Simulation summary

CsI (Fm-3m, cubic), biaxially strained by -1.5% in the (001) plane by PBE+D3(BJ)+SOC → volume 55.4 Å³ per atom [experiment: unstrained CsI (Pm-3m): volume 47.62 Å³/atom (diffraction)]
Sn2GePb5 (Pmm2, orthorhombic) by PBEsol → volume 36.7 Å³ per atom
AlB2-type YB2 (P6/mmm, hexagonal) by PBEsol → volume 11.8 Å³ per atom [experiment: volume 11.98 Å³/atom (diffraction)]
GeSiCSn (P3m1, trigonal) by RPBE → volume 19.8 Å³ per atom
CdSnO2 (P4mm) by vdW-DF2 → volume 20.7 Å³ per atom
TaSn2S3Se3 (P3m1, trigonal), P = 0.5 GPa by LDA → volume 21.4 Å³ per atom
BiScO3 (R3c), at 5 GPa by CHGNet 0.3.0 (machine-learned potential) → volume 13.3 Å³ per atom [experiment: BiScO3 (C2) at ambient pressure: volume 13.73 Å³/atom (diffraction)]
GaSBr (Pmmn, orthorhombic), [010] axis strained uniaxially by -1.2% by SevenNet-0+D3(BJ) (machine-learned potential) → volume 23.4 Å³ per atom
In4Se3S (P3m1), P3m1 order with 17% unlike pairs by LDA → volume 27.4 Å³ per atom
PbCdSb4O12 (P-31m, trigonal) by SevenNet-l3i5 (machine-learned potential) → volume 14.4 Å³ per atom
Ru2CoNiAl4 (Cmmm, orthorhombic), biaxially strained by -3% in the (001) plane by MACE-MPA-0 (machine-learned potential) → volume 12.4 Å³ per atom
CsCl-type LuHg (Pm-3m, cubic) by PBEsol → volume 23.2 Å³ per atom [experiment: volume 23.46 Å³/atom (diffraction)]
Ba2BiTaO6 (P4/mmm, tetragonal) by MACE-MPA-0 (machine-learned potential) → volume 16.4 Å³ per atom
RuCo3Ge2Si2 (Cm, monoclinic) by MACE-MPA-0 (machine-learned potential) → volume 13.2 Å³ per atom
InBNSb (P3m1, trigonal), biaxially strained by -1.2% in the (0001) plane by PBEsol → volume 16.8 Å³ per atom
ZrTaSi2 (P21/m, monoclinic) by PBE → volume 16.5 Å³ per atom
VZrC2 (P4/mmm, tetragonal) by PBEsol → volume 10.8 Å³ per atom
In2GaAl2P5 (Cm, monoclinic), biaxially strained by -1% in the (010) plane by PBE → volume 22.6 Å³ per atom
TiO2 (P6222, hexagonal), biaxially strained by -4.5% in the (11-20) plane by Buckingham (force field) → volume 20.8 Å³ per atom [experiment: unstrained TiO2 (P42/mnm): volume 10.39 Å³/atom (diffraction)]
WS2 (P63/mmc, hexagonal), biaxially strained by -2% in the (0001) plane by vdW-DF-cx → volume 17.1 Å³ per atom [experiment: unstrained WS2 (P63/mmc): volume 17.68 Å³/atom (diffraction)]
CuIn2O4 (Fd-3m) by PBEsol → volume 12.6 Å³ per atom [experiment: CuIn2O4 (I4/mmm): volume 13.51 Å³/atom (diffraction)]
Al3NPAs (Imm2, orthorhombic) by r2SCAN → volume 17.1 Å³ per atom
ZnS (P63mc, hexagonal), biaxially strained by -0.8% in the (11-20) plane by PBEsol → volume 19.1 Å³ per atom [experiment: unstrained ZnS (16-layer polytype, P63mc): volume 19.78 Å³/atom (diffraction)]
NbWO5 (Pmmm, orthorhombic) by PBE → volume 13.8 Å³ per atom
Ge5Si3 (P3m1, trigonal), [11-20] axis strained uniaxially by -1% by PBE → volume 22.4 Å³ per atom
InBi (P4/nmm) by PBEsol → volume 29.2 Å³ per atom [experiment: volume 29.88 Å³/atom (diffraction)]
Sr2BiTaO6 (P4/mmm, tetragonal) by MACE-MPA-0 (machine-learned potential) → volume 15.6 Å³ per atom
RbKMnF4 (I4mm, tetragonal), biaxially strained by +3% in the (100) plane by SevenNet-0+D3(BJ) (machine-learned potential) → volume 18.3 Å³ per atom
KSrCO3F (P-6m2), +0.75% uniaxial strain along [0001] by PBEsol → volume 16.0 Å³ per atom [experiment: unstrained KSrCO3F (P-6m2): volume 16.07 Å³/atom (293 K, diffraction)]
SnSi2Ge3 (Cc, monoclinic), biaxially strained by -0.75% in the (001) plane by PET-MAD-S 1.6 (machine-learned potential) → volume 23.3 Å³ per atom
InGa5N6 (Cm, monoclinic), biaxially strained by +1% in the (001) plane by PBE → volume 12.6 Å³ per atom
NiPd (P4/nmm) by PBEsol → volume 12.6 Å³ per atom